Simulation summary

cubic perovskite KNiF3 by rVV10 -> bulk modulus 84 GPa [experiment: bulk modulus = 85.07 GPa (cubic perovskite, 298 K, adiabatic, from single-crystal elastic constants, ultrasonic pulse)]
rocksalt SrTe by PBE+D3 -> bulk modulus 36 GPa [experiment: bulk modulus = 39.5 GPa (powder)]
Ho1 O4 P1 (space group I4_1/amd) by vdW-DF3-opt2 -> bulk modulus 155 GPa [experiment: bulk modulus = 152 GPa (zircon, single crystal, 300 K, high-pressure single-crystal XRD)]
CuSiO3·H2O (space group R-3) by DFT (PBE) -> bulk modulus 88 GPa